At the PBE level, trigonal CdMg<sub>3</sub>Se<sub>6</sub>Zn<sub>2</sub> (P3m1, trigonal) (shear strain of +2.25% between the [1-100] and [0001] directions) (remark: doubtful) shows a mean electronic dielectric constant ε<sub>∞</sub> of 5.950 and a direction-averaged n(0) of 2.439.
According to optB88-vdW, monoclinic PtS<sub>2</sub>Se<sub>2</sub>Zr (P2/m, monoclinic) has a m<sub>e</sub>* of 0.41 m_0.
At the MACE-MPA-0 (machine-learned potential) level, SrCaCu2O4 (P4/mmm) shows an E<sub>form</sub> of -1.88 eV atom⁻¹.
At the PBE+D3(BJ) level, La3Sn7 (Cmmm) (remark: doubtful: it includes the strain energy of another functional's geometry) shows an E<sub>form</sub> of -0.74 eV atom⁻¹.
At the WC level, a sheet of WMo3SSe7 (-2% biaxial strain in its plane) (remark: doubtful) shows an electron affinity (EA) of 3.81 eV.
At the PBEsol level, hexagonal CoCuPt<sub>2</sub> (P-6m2, hexagonal) shows a cell volume per atom of 13.2 Å^3/atom.
At the vdW-DF-C09 level, trigonal CoIr<sub>3</sub>Ni<sub>2</sub>Si<sub>3</sub> (P3m1, trigonal) (remark: doubtful: it includes the strain energy of another functional's geometry) shows an E<sub>form</sub> of -0.06 eV atom⁻¹.
At the LDA level, 2H-GeSi shows an elastic constant C<sub>33</sub> of 199.1 GPa, an elastic constant C<sub>44</sub> of 45.57 GPa, a Voigt-Reuss-Hill Poisson ratio ν<sub>VRH</sub> of 0.224, a hardness (Vickers, empirical estimate) of 8.786 GPa, a longitudinal sound velocity v<sub>l</sub> (polycrystalline) of 6.397 km/s and an isotropic aggregate V<sub>S</sub> of 3.814 km/s.
Experimentally, unstrained TlSe (I4/mcm) has a volume of 28.02 Å³/atom (diffraction). According to r2SCAN, TlSe (P63/mmc) (-0.5% biaxial strain in the (0001) plane) has a cell volume per atom of 33.0 Å^3/atom.
At the HSE06 level, In4Se3S (P3m1) (P3m1 order with 0% unlike pairs) shows a computed VBM–CBM gap of 1.15 eV.
According to PBEsol, wolframite-type FeO<sub>4</sub>W (uniaxial strain ∥ [001]: +2%) (remark: doubtful) has a density of states N(E) averaged over approximately E<sub>F</sub> ± 0.4 eV of 0.480 states/eV per atom and a spin polarization near E<sub>F</sub> of -99.59 %.
At the MACE-MPA-0 (machine-learned potential) level, rhombohedral NiPt (R-3m, rhombohedral) shows a cell volume per atom of 13.6 Å^3/atom.